{"compound": "ordered Cd0.5Zn0.5Te", "space_group": "#156", "system": "(11-20) surface plane, 6.6 Å thick film", "method": "PBE0@PBE", "calculated direct band gap [eV]": 3.373}
{"compound": "cubic gallium phosphide", "method": "DFT (r2SCAN)", "calculated direct band gap [eV]": 2.158, "measured": "smallest direct gap 2.76 eV (E0 transition)"}
{"compound": "ordered Mg0.5Zn0.5O", "space_group": "#166", "system": "(11-20) surface plane, 8.9 Å thick film", "method": "DFT (LDA)", "calculated direct band gap [eV]": 1.204, "measured": "Mg0.5Zn0.5O (alloy, P63mc): band gap 4.5 eV (film)"}
{"compound": "ordered AlP0.2As0.8", "space_group": "#82", "method": "DFT-PBEsol", "calculated direct band gap [eV]": 1.772}
{"compound": "ordered Hf0.5Zr0.5S2", "space_group": "#12", "system": "2D sheet, 2-layer-thick film", "method": "PBE0@PBE", "calculated direct band gap [eV]": 2.676}
{"compound": "WMoS4", "space_group": "Cm", "system": "sheet, 2 layers", "method": "HSE06@PBE", "calculated direct band gap [eV]": 2.203, "measured": "bulk WMoS4 (alloy, P63/mmc): smallest direct gap 1.85 eV (photoluminescence)"}
{"compound": "Sr2CN2Cl2", "space_group": "C2/m", "system": "(010) surface, 8.5 Å film", "method": "HSE06@PBE", "calculated direct band gap [eV]": 4.340}
{"compound": "BiSbTe3", "space_group": "R3m", "system": "sheet, 1 layer", "method": "HSE06@PBE", "calculated direct band gap [eV]": 1.395}
{"compound": "Li2HCl", "space_group": "#166", "system": "(10-10) surface plane, 3.8 Å thick film", "method": "DFT-PBEsol", "calculated direct band gap [eV]": 3.701}
{"compound": "CsCl-type cesium bromide", "space_group": "#221", "system": "(110) surface plane, 6.0 Å thick film", "method": "DFT-PBE", "calculated direct band gap [eV]": 3.974, "measured": "bulk CsBr (Pm-3m): band gap 7.3 eV"}
{"compound": "BaAlSiH", "space_group": "#156", "system": "(11-20) surface plane, 10.8 Å thick film", "method": "DFT-PBE", "calculated direct band gap [eV]": 0.757}
{"compound": "ordered Ga0.25Al0.75P0.25As0.75", "space_group": "#8", "system": "(010) surface plane, 8.0 Å thick film", "method": "HSE06@PBE", "calculated direct band gap [eV]": 2.210}
{"compound": "WSSe", "space_group": "#8", "system": "2D sheet, 2-layer-thick film", "method": "PBE+D3(BJ)", "calculated direct band gap [eV]": 1.522, "measured": "WSSe (alloy, P63/mmc): optical gap 1.77 eV (1 layer, micro-photoluminescence peak)"}
{"compound": "ordered MgSe0.25Te0.75", "space_group": "#8", "method": "HSEsol", "calculated direct band gap [eV]": 2.714}
{"compound": "Pt4SeS7", "space_group": "P3m1", "system": "sheet, 1 layer", "method": "HSE03", "calculated direct band gap [eV]": 2.522}
{"compound": "ordered GaP0.2As0.4Sb0.4", "space_group": "#160", "method": "LAK", "calculated direct band gap [eV]": 0.173}